Calculated properties

With DFT (LDA), we obtain for NbSiC2 (P3m1) a density of states within about 0.4 eV of the Fermi level of 0.365 states/eV per atom. With DFT-PBEsol, we obtain for the (11-20) face of Nb3VN4 (P-6m2) (d_slab = 5.8 Å) a mean distance to the nearest neighbour of 2.013 Å, a distance between the film's outermost nuclei of 4.361 Å and a shortest distance between two atoms of 1.875 Å. Calculations on a (110) film of boron arsenide (BAs) (thickness ≈ 14 Å, Sb substituted for the outermost As) with DFT-PBEsol yield a mean distance to the nearest neighbour of 2.057 Å, a height between the outermost atoms of 12.72 Å and a distance from a replaced site to the nearest atom of the rest of the film of 2.182 Å. With DFT (r2SCAN), we obtain for Mg2ZnAl2Si3N8 (Pm) (remark: doubtful: it includes the strain energy of another functional's geometry) a formation energy of -1.24 eV per atom. Calculations on a (10-10) film of zinc telluride (ZnTe) (thickness ≈ 11 Å, Se substituted for the outermost Te) with PBE+D3 yield an ionization energy of 5.48 eV. With SevenNet-0 (machine-learned potential), we obtain for the (110) face of MoOS (F-43m) (d_slab = 9.8 Å) a surface energy of -0.37 J/m². Calculations on HfTi2N3 (P-3m1) with DFT-PBE yield a density of states within about 0.4 eV of the Fermi level of 0.378 states/eV per atom. With DFT-PBEsol, we obtain for Mn replacing Ru (site 3 of 5) in Ta6NbRu5Cu2 (Pm) (1 in every 10 substituted) a lattice constant a of 6.774 Å, a lattice constant b of 3.040 Å, a lattice constant c of 10.62 Å, a mean distance from the doped site to its 13 nearest neighbours of 2.801 Å and a change in volume per atom of -0.637 %. With hybrid DFT (HSE06), we obtain for the (110) face of titanium disulfide (TiS2) (I-42d) (d_slab = 7.6 Å) (remark: doubtful: the cells may differ in a second way, such as a distortion that only some of them made, so their differences needn't come from the stated change) an electron affinity of 5.26 eV. Calculations on TiPtTe4 (C2/m) with PBE+D3(BJ) yield a density of 8.172 g/cm³, a mean distance to the nearest neighbour of 2.726 Å, a lattice constant a of 13.52 Å, a lattice constant b of 3.882 Å, a lattice constant c of 6.707 Å and a β of the conventional cell of 119.6 °. Experimentally, CuInSe2 (I-42d) has a volume of 24.26 Å³/atom (diffraction). With PET-OMat-S (machine-learned potential), we obtain for α-copper indium diselenide a volume of 25.4 Å³ per atom. Calculations on S replacing O (next to 2 Al and 2 In) in InAlO3 (R32) (1 in every 24 substituted) with DFT (LDA) yield a theoretical widest gap near the Fermi level of 1.918 eV and a theoretical gap between filled and empty levels of 1.918 eV. Calculations on NaLaCd4P4 (P2/m) with DFT-PBEsol yield a shortest distance between two atoms of 2.577 Å. With DFT (LDA), we obtain for the (11-20) face of CaSiGe (R3m) (d_slab = 11.7 Å) (remark: doubtful: it includes the strain energy of another functional's geometry) a surface energy of 1.03 J/m². With DFT-PBE, we obtain for the (110) face of L10 NiZn (P4/mmm) (d_slab = 7.7 Å) a work function of 4.47 eV. Measurements on ZnS (phase not stated) find an ionisation energy of 7.5 eV. Calculations on the (10-10) face of 2H-zinc sulfide (d_slab = 10.0 Å) with DFT (LDA) yield an ionization energy of 6.29 eV.